Calculations on Cu₃Sn intermetallic (Pm3̄m) with r2SCAN+rVV10 yield a modulus of rigidity (G) of 50 GPa and an E of 133 GPa. Measurements on Cu3Sn (Pmmn) find a shear modulus of 41.69 GPa (293 K, from Young's modulus and Poisson's ratio measured in compression). Measurements on Cu3Sn (orthorhombic, Cmcm) find a Young's modulus of 134 GPa.

With r2SCAN, we obtain for the (102) surface plane of strontium platinum germanide SrPt₂Ge₂ (I4/mmm) a specific surface energy of 0.81 J/m².

With r2SCAN, we obtain for Re6OsIr (Pmm2) an absorption length at 30.4 nm (TDDFT) of 29.7 nm, an absorption length at 58.4 nm (TDDFT) of 3.8 nm, a R(30.4 nm) from TDDFT of 0.51 % and a R(58.4 nm) from TDDFT of 47.6 %.

Calculations on the (102) surface plane of MnCo₂Ga₄ intermetallic (P4/mmm) with r2SCAN yield a work function Φ of 4.55 eV.

With r2SCAN, we obtain for the indium niobium oxide InNbO₃ (Fd3̄m) a formation energy of -2.28 eV atom⁻¹.

With r2SCAN, we obtain for Y₂Pt₃Al₅ intermetallic (Cmc2₁) a bulk modulus B of 123 GPa.

Calculations on As₃S₄Si₃W₂ (P6̄) with r2SCAN+rVV10 yield a formation energy of -0.50 eV atom⁻¹.

With r2SCAN+rVV10, we obtain for Cu₃In₆SiTe₁₃Tl (P1) (temperature: 300) a κ_L,c(300 K) from DFT (r2SCAN) + phonon BTE of 0.32 W/m·K.

Calculations on Hf2Zr2CN3 (R-3m) with r2SCAN yield a polarization contrast in reflectance at 532 nm of 5 points.

With r2SCAN, we obtain for BF₇S (Pnma) a calculated density of 2.44 g/cc, a decomposition energy (negative if stable) of -30 meV/atom and a cohesive energy of 4.06 eV atom⁻¹.

With r2SCAN+rVV10, we obtain for the calcium cadmium antimonide Ca₂CdSb₂ (Pm) a formation energy of -0.94 eV atom⁻¹.

Calculations on ZrTe2Br5 (C2/m) with HSE06 yield a calculated lowest direct bandgap of 1.54 eV.

With r2SCAN+U, we obtain for the vanadium oxide VO₂ (Pmma) a calculated density of 4.66 g/cc and a decomposition energy (negative if stable) of 8 meV/atom. When VO2 (P21/c) is measured, the density is 4.65 g/cm³.

With TASK, we obtain for the cesium tin oxide Cs₂Sn₂O₃ (R3̄m) a TASK-calculated energy separation between the lowest direct gap and the fundamental gap of 0.00 eV.

Calculations on the tantalum vanadium phosphide TaVP₄ (Cm) (gap: HSE06) with Meep, on r2SCAN yield a best focus (BF) difference between two pitches on the photomask of 7.3 nm and an image contrast of the mask's dense lines of 92.9 %.

Calculations on In4As3P (Pmm2) with DD-r2SCANH with spin-orbit coupling yield a calculated VBM–CBM gap of 0.61 eV.